DFT results

r2SCAN run on Ta2WOs (P4/mmm) finished: volume = 16 Å³ per atom
r2SCAN run on YNiIr3Zn (P-6m2) finished: volume = 16 Å³ per atom
r2SCAN run on RhZn2 (Cmcm) finished: volume = 13 Å³ per atom
r²SCAN+D4 run on YCI (C2/m) finished: volume = 25 Å³ per atom [experiment: volume 24.03 Å³/atom (diffraction)]
r²SCAN+rVV10 run on Mo3Te2S4 (Cmcm) finished: volume = 21 Å³ per atom
r2SCAN run on Ba3La2Ge3 (P63/mcm) finished: volume = 35 Å³ per atom
r2SCAN run on Y3ScGe3 (R3c) finished: volume = 24 Å³ per atom
r²SCAN+rVV10 run on BaAlSiF (P3m1) finished: volume = 22 Å³ per atom
PBEsol run on La3Si4 (Immm) finished: volume = 23 Å³ per atom
r2SCAN run on Y2Zr3O9 (P-1) finished: volume = 12 Å³ per atom
r2SCAN run on LiBiS2 (I41/amd) finished: volume = 22 Å³ per atom
r2SCAN run on Nb3B5 (P-62m) finished: volume = 10 Å³ per atom